First-principles data

We ran r2SCAN+U on Cu₃NiO₅ (P1) and found that its volume per atom is 10 A^3/atom.
We ran r2SCAN+rVV10 on Fe₂S₅SbSc (C2/m) and found that its volume per atom is 19 A^3/atom.
We ran r2SCAN+U on chromium trifluoride (Imma) and found that its volume per atom is 13 A^3/atom.
When Au₂HfO₅ (P2₁/c) is calculated with DFT-r2SCAN, the volume per atom is 13 A^3/atom.
We ran r2SCAN+U on NiO₄Sr₃ (Pmn2₁) and found that its volume per atom is 15 A^3/atom.
We ran DFT-r2SCAN on ruthenium sesquioxide (R3̄c) and found that its volume per atom is 10 A^3/atom.
We ran r2SCAN+U on lanthanum chromium oxide (Imma) and found that its volume per atom is 12 A^3/atom. When LaCrO3 (Pnma) is measured, the volume is 11.77 Å³/atom (diffraction).
We ran DFT-r2SCAN on O₃Sr₅ (I4/mmm) and found that its volume per atom is 24 A^3/atom.
We ran DFT-r2SCAN on BaSrCrRuO6 (P63mc) and found that its volume per atom is 13 A^3/atom.
We ran r2SCAN+rVV10 on AlAs₃V₂ (Cm) and found that its volume per atom is 16 A^3/atom.
We ran DFT-r2SCAN on BPd₂Sc (P6₂22) and found that its volume per atom is 15 A^3/atom.
We ran r2SCAN+rVV10 on GeMn₂Se₆Ta (P3) and found that its volume per atom is 22 A^3/atom.
We ran DFT-r2SCAN on Fe₂MgSr (I4/mmm) and found that its volume per atom is 24 A^3/atom.
We ran DFT-r2SCAN on Co2RuIr (I-4m2) and found that its volume per atom is 12 A^3/atom.
When As₄Ba₂MoSn (P1) is calculated with DFT-r2SCAN, the volume per atom is 28 A^3/atom.
When C₆Ga₂N₁₀ (Cmcm) is calculated with r2SCAN+rVV10, the volume per atom is 12 A^3/atom.
We ran DFT-r2SCAN on Co5Ge3 (C2/c) and found that its volume per atom is 12 A^3/atom.
When Ba11Fe6O8(AsO3)2(AsO4)6 (R-3m) is calculated with r2SCAN+U, the volume per atom is 17 A^3/atom.
When Ga2SiN3 (P31m) is calculated with DFT-r2SCAN, the volume per atom is 11 A^3/atom.
When GeSeTe (C2/c) is calculated with r2SCAN+rVV10, the volume per atom is 31 A^3/atom.
When Ta3N3SeS2 (P-31m) is calculated with B3LYP, the volume per atom is 26 A^3/atom.
We ran DFT-r2SCAN on LiPt2ScO6 (Cmmm) and found that its volume per atom is 11 A^3/atom.
We ran DFT-r2SCAN on Al₅Au₂Mg₃ (P2₁/m) and found that its volume per atom is 18 A^3/atom.
When KNi₂O₆Sr₂ (I4/mmm) is calculated with r2SCAN+U, the volume per atom is 14 A^3/atom.